Q: What does EAM (force field) give for Ag3Pt in I4/mmm?
A: The V/N is 15.8 A^3/atom.

Task: estimate the PET-OMAD-S+D3(BJ) (machine-learned potential) result for HfCl2 in Fmm2.
Answer: V/N 19.7 A^3/atom

When Au (Fm-3m) is measured, the volume is 16.88 Å³/atom (293 K, diffraction).
Task: estimate the DFT (LDA) result for Au in P6/mmm.
Answer: V/N 17.7 A^3/atom

Task: estimate the DFT (r2SCAN) result for chalcopyrite CdSnAs2 in I-42d.
Answer: V/N 28.4 A^3/atom

Q: What does SevenNet-l3i5 (machine-learned potential) give for K2GeBr6 in I4/m?
A: The V/N is 32.8 A^3/atom.

Q: What does DFT (r2SCAN) give for Al2B6N5P3 in P3m1 (uniaxial [1-100] strain of -2%)?
A: The V/N is 9.2 A^3/atom.

Q: What does hybrid DFT (HSE06) give for MgC2 in P4_2/mnm ((100) biaxial strain, ε = +3%)?
A: The V/N is 13.0 A^3/atom.

Q: What does MACE-MPA-0 (machine-learned potential) give for ZrSc2MgO6 in R3?
A: The V/N is 12.1 A^3/atom.